First-principles data

compound	space group	system	expt.	method	remark	result
monoclinic W2NbS3Te2Se	No. 8	-	-	r²SCAN+rVV10+SOC	-	DOS near E_F (about ±0.2 eV) 0.321 states/eV per atom
rhombohedral MgGeO3	No. 148	ordering with R-3 symmetry, 62% of pairs unlike	MgGeO3 (C2/c): volume = 10.88 Å³/atom (293 K, diffraction)	GGA-PBEsol	-	volume per atom 10.0 Å^3/atom
monoclinic In2Ag2Au7	No. 12	[001] axis strained uniaxially by -0.5%	-	MACE-MPA-0 (machine-learned potential)	-	volume per atom 20.0 Å^3/atom
CuInNiSn2	P3m1	-	-	MACE-MPA-0 (machine-learned potential)	-	E_form 0.00 eV per atom
orthorhombic AgNi3Fe	No. 63	-	-	EAM (force field)	-	volume per atom 12.6 Å^3/atom
orthorhombic AlKO2	No. 61	(001) biaxial strain, ε_∥ = +1.6%, ε_⊥ = 0	-	r²SCAN	without LO-TO splitting	ω_max(Γ) 908 cm^-1
monoclinic Al2Se3S2	No. 8	-	-	HSE06	-	calculated smallest direct gap 2.986 eV; directionally averaged hole effective mass (harmonic mean) 1.115 mₑ
orthorhombic Pd2Co	No. 71	-	-	MEAM (force field)	-	bulk modulus K 271 GPa
orthorhombic BiAu	No. 51	-	-	vdW-DF2	-	DOS near E_F (about ±0.2 eV) 0.486 states/eV per atom
SrPt2As	I-42d	-	-	LDA	-	DOS near E_F (about ±0.2 eV) 0.310 states/eV per atom
orthorhombic MoO3	No. 63	-	MoO3 (orthorhombic, Pnma): density = 4.69 g/cm³	rVV10	-	lattice constant a 3.790 Å; length of lattice vector c 3.766 Å; ρ_calc 4.651 g/cm³; average nearest-neighbor distance ⟨d_NN⟩ 1.811 Å
monoclinic AlCu4Pt2	No. 12	fixed Co2Cu4Al cell	-	GGA-PBEsol	-	average nearest-neighbor distance ⟨d_NN⟩ 2.411 Å; average of the 12 shortest interatomic distances from the Pt site 2.560 Å
rhombohedral Al4Sc2InN7	No. 160	(0001) in-plane biaxial strain of +2%	-	r²SCAN	-	lattice constant a 3.307 Å; length of lattice vector c 56.06 Å; ρ_calc 3.853 g/cm³; average nearest-neighbor distance ⟨d_NN⟩ 1.951 Å; smallest first-neighbour distance of scandium 2.063 Å; first-shell Sc bond distance (max.) 2.136 Å
HfTa2C	Cmmm	-	-	LDA	-	DOS near E_F (about ±0.2 eV) 0.497 states/eV per atom; Fermi-surface average of v_F 4.110 10⁵ m/s
triclinic ZnCd2MgSe4	No. 1	-	-	HSE06	-	volume per atom 26.8 Å^3/atom
cubic Cu4Cd3GeBi4	No. 215	-	-	PET-OMAD-S (machine-learned potential)	-	bulk modulus K 67 GPa
rhombohedral GaHf2C	No. 160	-	-	HSE06	-	c13 62.67 GPa; c33 278.9 GPa; c44 92.36 GPa; Poisson's ratio from the Hill-averaged bulk and shear moduli 0.201; polycrystalline P-wave velocity 5.093 km s⁻¹; transverse acoustic velocity v_T in polycrystalline form 3.115 km s⁻¹
orthorhombic Mg2SbAs3	No. 36	pressurized to 0.5 GPa	-	HSE06	-	calculated smallest direct gap 1.380 eV
monoclinic SnWS4	No. 8	fixed WSnSe4 cell	-	vdW-DF3-opt2	-	DOS near E_F (about ±0.2 eV) 0.420 states/eV per atom
orthorhombic SnAlZn2Co2	No. 38	-	-	GGA-PBEsol	-	E_form -0.17 eV per atom
monoclinic Hg2BeTe2Se	No. 8	-	-	HSE06	-	calculated energy gap 0.59 eV
triclinic C16H11ClO	No. 1	[010] axis strained uniaxially by +0.75%	-	r²SCAN+D3(BJ)	-	calculated energy gap 2.39 eV
rhombohedral ScKTe2	No. 166	-	-	GGA-PBEsol	-	calculated energy gap 0.66 eV
Sc2FeRuCo4C2	I4/mmm	-	-	SOGGA	-	DOS near E_F (about ±0.2 eV) 0.492 states/eV per atom; spin polarisation in the vicinity of the Fermi level -49.83 %; largest on-site spin moment 0.658 μB